Calculated properties

PET-OMat-S (machine-learned potential) run on D019 Fe3Ge (space group P63/mmc) finished: cell volume per atom = 12 Å³ per atom; vs expt.: volume 12.21 Å³/atom (diffraction)
vdW-DF run on Mg3ZnSi2O8 (space group P-3m1) finished: cell volume per atom = 11 Å³ per atom
GGA-PBEsol run on TlZn3 (space group Immm) finished: cell volume per atom = 19 Å³ per atom
GGA-PBEsol run on Zn4Te3S (space group P-43m) finished: cell volume per atom = 26 Å³ per atom